DFT results

Compound & Symmetry & Case & Functional & Volume [Å³/atom] & experiment \\
\hline
half-Heusler DyPtBi & - & - & PET-OMat-S (machine-learned potential) & 25.5 & - \\
Ba₂MnFeO₆ & #123 & - & DFT (PBEsol) & 12.0 & - \\
Li₂FeO₃ & #12 & - & PET-OMat-S (machine-learned potential) & 8.9 & - \\
alpha-quartz silica & - & biaxial ε_∥ = +0.8%, (0001) plane & non-SCC DFTB (tight binding) & 12.5 & unstrained SiO2 (P3221): volume = 12.55 Å³/atom (diffraction) \\
InAlO₃ & #194 & - & MACE-MPA-0 (machine-learned potential) & 11.2 & - \\
YGaN₂ & #156 & - & DFT (PBE) & 15.2 & - \\
bcc molybdenum & - & - & rSCAN & 15.6 & volume = 15.59 Å³/atom (diffraction) \\
HfZrN2 & C2/m & -2.4% uniaxial strain along [010] & CHGNet 0.3.0 (machine-learned potential) & 11.9 & - \\
NiAs-type CrSb & P63/mmc & +1% uniaxial strain along [11-20] & DFT (PBE) & 20.7 & unstrained CrSb (P63/mmc): volume = 19.88 Å³/atom (diffraction) \\
TiTaSi₄ & #38 & - & SevenNet-0 (machine-learned potential) & 14.8 & - \\
Cd₂InVO₆ & #12 & -1% strain applied along the [001] axis & MACE-MPA-0 (machine-learned potential) & 12.1 & - \\
Pb₆C₅Ge & #156 & - & rev-vdW-DF2 & 20.9 & - \\
Ta₂VC₃ & #139 & - & DFT-LDA & 10.2 & - \\
LiSbSe₂ & #47 & - & DFT (PBE) & 23.2 & - \\
AlBSb2 & R3m & +0.75% biaxial strain in the (0001) plane & r2SCAN meta-GGA & 24.1 & - \\
Ga₂Sb₃N₄As & #44 & - & DFT (PBEsol) & 16.8 & - \\
RbAuO₂ & #63 & biaxial ε_∥ = +0.8%, (001) plane & revPBE & 25.1 & unstrained RbAuO2 (Cmcm): volume = 20.89 Å³/atom (diffraction) \\
Cr₃PtN & #221 & spin polarization neglected & DFT (PBE) & 11.3 & - \\
rocksalt barium oxide & #225 & - & r2SCAN meta-GGA & 21.8 & - \\
Fe₂Co₂PtNi & #38 & biaxial ε_∥ = +2.4%, (010) plane & DFT (PBEsol) & 11.8 & - \\
rock-salt PbSe & Fm-3m & - & DFT (PBE) & 29.9 & volume = 28.45 Å³/atom (120 K, diffraction) \\
MnFeNi₂ & #47 & biaxial ε_∥ = +1%, (100) plane & MEAM (force field) & 11.7 & - \\
Li3TiAl2O6 & C2/m & - & DFT (PBEsol) & 8.5 & - \\
thortveitite-type scandium disilicate & - & biaxial ε_∥ = +2%, (001) plane & DFT (PBE) & 12.0 & unstrained Sc2Si2O7 (C2/m): volume = 11.47 Å³/atom (diffraction) \\